rhombohedral K₂LiAs (space group R3m), at the lattice parameters of K₂LiSb
functional: optB88-vdW
theoretical band-gap energy: 0.40 eV

hexagonal NbVRuC (space group P-6m2)
functional: r²SCAN+SOC
cell volume per atom: 12.6 A^3/atom

hexagonal Nb₃W₃Ge₂Si (space group P-62m)
functional: GGA-PBEsol
bulk elastic modulus: 237 GPa

rhombohedral aluminum carbide, -3% equibiaxial strain in (10-10), other strain components zero
functional: DD-r²SCANH
theoretical band-gap energy: 2.18 eV
expt.: unstrained Al4C3 (R-3m): band gap 2.3 eV (single crystal, optical absorption)

monoclinic VAl (space group P2₁/m)
functional: SevenNet-0 (machine-learned potential)
E_f: -0.20 eV per atom

hexagonal silver fluoride (AgF) (space group P6₃/mmc), (0001) plane strained biaxially by -2.4%
functional: MS-B86bl
cell volume per atom: 14.6 A^3/atom
expt.: unstrained AgF (Fm-3m): volume 14.89 Å³/atom (diffraction)

monoclinic Ta₂Se₃ (space group P2₁/m), (100) plane strained biaxially by -2.4%
functional: r2SCAN meta-GGA
remark: without LO-TO splitting
ω_max(Γ): 292 cm^-1

orthorhombic InAl₅ (space group Pmmm)
functional: r2SCAN meta-GGA
ρ: 3.905 g/cm3
average nearest-neighbor distance: 2.785 Å
lattice parameter a: 2.960 Å
unit-cell parameter b: 4.001 Å
c: 8.967 Å
average of the 12 shortest interatomic distances from the In site: 3.035 Å

orthorhombic MnFe₂Al₃ (space group Cmmm)
functional: HSE06 hybrid DFT
remark: doubtful
cell volume per atom: 16.9 A^3/atom

orthorhombic NbRuNiCu (space group Pmmm)
functional: GGA-PBEsol
D(E) averaged from about 0.2 eV below to about 0.2 eV above EF: 0.292 states/eV per atom
average band velocity magnitude at EF: 3.596 10⁵ m/s
shear modulus (VRH average): 105.1 GPa
E_VRH: 274.5 GPa
Drude ħω_p (rms average over x, y and z): 3.110 eV
ρ0λ averaged over transport directions: 26.93 10⁻¹⁶ Ω m²

TaMo5Ir2 (space group P-4m2)
functional: MS2
D(E) averaged from about 0.2 eV below to about 0.2 eV above EF: 1.071 states/eV per atom

ilmenite cadmium metastannate (space group R-3), +0.75% axial strain in the [11-20] direction
functional: r2SCAN meta-GGA
cell volume per atom: 13.0 A^3/atom

δ′-niobium nitride (space group P6₃/mmc)
functional: CHGNet 0.3.0 (machine-learned potential)
cell volume per atom: 10.9 A^3/atom
expt.: volume 10.55 Å³/atom (diffraction)

SrCa2O3 (space group P-3m1)
functional: PET-OMat-S (machine-learned potential)
shear modulus (VRH average): 65.21 GPa
E_VRH: 159.4 GPa
elastic stiffness constant C11: 179.9 GPa
elastic stiffness constant C12: 54.59 GPa
elastic stiffness constant C13: 51.31 GPa
elastic stiffness constant C33: 187.4 GPa

rhombohedral InGa₄P₄Sb (space group R3m), at the lattice parameters of InGa₄As₄Sb
functional: r2SCAN meta-GGA
D(E) averaged from about 0.2 eV below to about 0.2 eV above EF: 0.077 states/eV per atom

orthorhombic Li₅NBr₂ (space group Immm), +2.25% shear deformation between [010] and [100]
functional: TASK
theoretical minimum vertical band gap: 4.210 eV

rhombohedral BaRh₂As (space group R-3m), at the lattice parameters of BaRh₂Sb
functional: SG4
D(E) averaged from about 0.2 eV below to about 0.2 eV above EF: 0.435 states/eV per atom
average band velocity magnitude at EF: 3.803 10⁵ m/s

tetragonal BaCaTe₂ (space group P4/mmm)
functional: r²SCAN+D3(BJ)
total (electronic + ionic) dielectric constant: 16.5

trigonal Ru₂CuAl₉ (space group P-3m1)
functional: PET-OMat-S (machine-learned potential)
elastic stiffness constant C44: 56.00 GPa
Poisson's ratio (Voigt–Reuss–Hill average): 0.306
speed of sound (longitudinal, polycrystalline): 6.425 km/s
transverse wave speed cT in a polycrystalline solid: 3.399 km/s
Debye temperature ΘD from the average sound velocity: 463.4 K

tetragonal SrGaAlTe₄ (space group P4/nbm)
functional: r2SCAN meta-GGA
ρ: 4.901 g/cm3
average nearest-neighbor distance: 2.765 Å
lattice parameter a: 8.354 Å
c: 6.746 Å
average of the 8 shortest interatomic distances from the Sr site: 3.523 Å

orthorhombic CsZnI₃ (space group Cmc2₁)
functional: r2SCAN meta-GGA
lowest zone-center optical phonon frequency (negative if imaginary): 17.43 cm^-1
average ε∞: 3.378
directionally averaged long-wavelength refractive index: 1.838

TaNbMoRh (space group P4mm)
functional: r2SCAN meta-GGA
D(E) averaged from about 0.2 eV below to about 0.2 eV above EF: 0.705 states/eV per atom
average band velocity magnitude at EF: 4.142 10⁵ m/s
Drude ħω_p (rms average over x, y and z): 5.070 eV
ωp (basal plane): 5.105 eV
Drude plasma energy ħω_p along the c axis: 4.998 eV
ρ0λ averaged over transport directions: 9.503 10⁻¹⁶ Ω m²

hexagonal W₂GaC (space group P6₃/mmc), P = 3 GPa
functional: r2SCAN meta-GGA
lattice parameter a: 3.041 Å
c: 13.05 Å
ρ: 14.27 g/cm3
average nearest-neighbor distance: 2.267 Å
d_min(C–first shell): 2.114 Å
longest C bond length in the first coordination shell: 2.114 Å

trigonal CaTlO₆Br (space group P312)
functional: DFT-LDA
elastic stiffness constant C33: 106.8 GPa
elastic stiffness constant C44: 35.74 GPa
Poisson's ratio (Voigt–Reuss–Hill average): 0.325
speed of sound (longitudinal, polycrystalline): 5.015 km/s
transverse wave speed cT in a polycrystalline solid: 2.556 km/s
Debye temperature ΘD from the average sound velocity: 360.8 K

tetragonal TiNb₂Cr (space group P4/mmm), at the lattice parameters of TiV₂Cr
functional: HSE06 hybrid DFT
lowest zone-center optical phonon frequency (negative if imaginary): 156.5 cm^-1

cubic Ba₃BiO (space group Pm-3m)
functional: HSE06 hybrid DFT
remark: doubtful: it includes the strain energy of another functional's geometry
E_f: -1.58 eV per atom

orthorhombic CsAuPbTe₂ (space group Cmme), at the lattice parameters of CsAuCdTe₂
functional: HSE06 hybrid DFT
theoretical band-gap energy: 0.57 eV

tetragonal Cd₂SPo (space group I-42d)
functional: PET-MAD-S 1.6 (machine-learned potential)
elastic stiffness constant C44: 19.12 GPa
Poisson's ratio (Voigt–Reuss–Hill average): 0.365
speed of sound (longitudinal, polycrystalline): 3.193 km/s
transverse wave speed cT in a polycrystalline solid: 1.471 km/s
Debye temperature ΘD from the average sound velocity: 157.0 K

CsCl-type FeV, (001) plane strained biaxially by -1%
functional: r2SCAN meta-GGA
remark: doubtful
cell volume per atom: 12.5 A^3/atom
expt.: unstrained FeV (Pm-3m): volume 12.32 Å³/atom (diffraction)

rhombohedral CdZn₃SeTe₃ (space group R3m)
functional: r2SCAN meta-GGA
lattice parameter a: 4.328 Å
c: 42.35 Å
ρ: 5.585 g/cm3
average nearest-neighbor distance: 2.599 Å
d_min(Zn–first shell): 2.452 Å
longest Zn bond length in the first coordination shell: 2.651 Å

tetragonal HfZrAg₂ (space group P4mm)
functional: LAK
cell volume per atom: 20.9 A^3/atom

Zn3CdO2S2 (space group C2), +3% biaxial strain in the (001) plane, other dimensions held
functional: GGA-PBEsol
remark: doubtful
average ε∞: 6.562
directionally averaged long-wavelength refractive index: 2.562